PBEsol predicts that trigonal Ga4B2As3Sb3 (space group P3m1) (remark: doubtful: differences from other cells or methods may come from unequal k-meshes, smearings or other settings; without LO-TO splitting) has a highest Γ-point phonon frequency of 611 cm⁻¹. r2SCAN gives orthorhombic In4AlPAs4 (space group Imm2) (+1% uniaxial strain parallel to [100]) (remark: without LO-TO splitting) a highest Γ-point phonon frequency of 349 cm⁻¹. HSE12 gives GaAlS2Se (space group Cm) (+1% biaxial strain in the (100) plane, other dimensions held) (remark: without LO-TO splitting) a highest Γ-point phonon frequency of 503 cm⁻¹. PET-OMAD-S (machine-learned potential) predicts that tetragonal Ba2OTe (space group P4/nmm) (remark: without LO-TO splitting) has a highest Γ-point phonon frequency of 383 cm⁻¹. PBEsol predicts that monoclinic ScGe2GaSeS4 (space group Cm) (using the ScGe2SbSeS4 cell parameters) (remark: without LO-TO splitting) has a highest Γ-point phonon frequency of 288 cm⁻¹. r2SCAN predicts that TiRh2In (space group Fm-3m) (remark: without LO-TO splitting) has a highest Γ-point phonon frequency of 206 cm⁻¹. HSE06 predicts that orthorhombic Mo3Cr (space group Immm) ((001) in-plane biaxial strain of +2%) (remark: without LO-TO splitting) has a highest Γ-point phonon frequency of 309 cm⁻¹. BLYP+D3(BJ) gives rhombohedral GaSF (space group R3m) (P = 8 GPa) (remark: without LO-TO splitting) a highest Γ-point phonon frequency of 600 cm⁻¹. PBEsol gives rhombohedral Mg2HgZn2S5 (space group R3m) (remark: without LO-TO splitting) a highest Γ-point phonon frequency of 397 cm⁻¹. Measurements on Zn2TiO4 (alloy, Fd-3m) find a highest zone-centre phonon of 721 cm⁻¹ (295 K, polarized Raman). HSE06 predicts that Zn2TiO4 (space group P-3m1) (remark: without LO-TO splitting) has a highest Γ-point phonon frequency of 781 cm⁻¹. r2SCAN predicts that half-Heusler TiPtGe (space group F-43m) (+1% uniaxial strain parallel to [001]) (remark: without LO-TO splitting) has a highest Γ-point phonon frequency of 249 cm⁻¹. PBEsol+D3(BJ)-ATM+SOC gives IrSF (space group P3m1) (remark: without LO-TO splitting) a highest Γ-point phonon frequency of 468 cm⁻¹. In the lab, BaSi2 (orthorhombic, Pnma) shows a highest zone-centre phonon of 486 cm⁻¹ (film, Raman microscopy). PET-OMat-S (machine-learned potential) gives EuGe2-type BaSi2 (-2.4% uniaxial strain parallel to [0001]) (remark: without LO-TO splitting) a highest Γ-point phonon frequency of 382 cm⁻¹. EAM (force field) predicts that MoFe3 (space group I4/mmm) (remark: doubtful: it relaxed to a cell whose proportions differ from the given one's by over 8%; without LO-TO splitting) has a highest Γ-point phonon frequency of 272 cm⁻¹. PBEsol predicts that monoclinic Rb2SrCd2S4 (space group C2/m) ((001) in-plane biaxial strain of +2%) (remark: without LO-TO splitting) has a highest Γ-point phonon frequency of 287 cm⁻¹. MACE-MPA-0 (machine-learned potential) gives YScSn (space group P4/nmm) (remark: without LO-TO splitting) a highest Γ-point phonon frequency of 199 cm⁻¹. r2SCAN predicts that monoclinic Nb4Ni (space group C2/m) (remark: without LO-TO splitting) has a highest Γ-point phonon frequency of 228 cm⁻¹. PBEsol gives rhombohedral Sn9Si (space group R3m) ((0001) in-plane biaxial strain of +2%) (remark: without LO-TO splitting) a highest Γ-point phonon frequency of 304 cm⁻¹. PBEsol gives trigonal AgAlSe2 (space group P3m1) (+0.5% uniaxial strain parallel to [1-100]) (remark: without LO-TO splitting) a highest Γ-point phonon frequency of 359 cm⁻¹. r2SCAN gives tetragonal Co2VSi2 (space group I4/mmm) (remark: without LO-TO splitting) a highest Γ-point phonon frequency of 590 cm⁻¹. r2SCAN+D3(BJ) gives rhombohedral CaMgSbCl (space group R-3m) (remark: without LO-TO splitting) a highest Γ-point phonon frequency of 270 cm⁻¹. PET-MAD-S 1.6 (machine-learned potential) gives trigonal InGa3P3Sb (space group P3m1) (remark: without LO-TO splitting) a highest Γ-point phonon frequency of 376 cm⁻¹. PBEsol gives Ta3AlC2 MAX phase (P = 8 GPa) (remark: without LO-TO splitting) a highest Γ-point phonon frequency of 736 cm⁻¹. PBEsol gives monoclinic Ca2CN2I2 (space group C2/m) (remark: without LO-TO splitting) a highest Γ-point phonon frequency of 2062 cm⁻¹.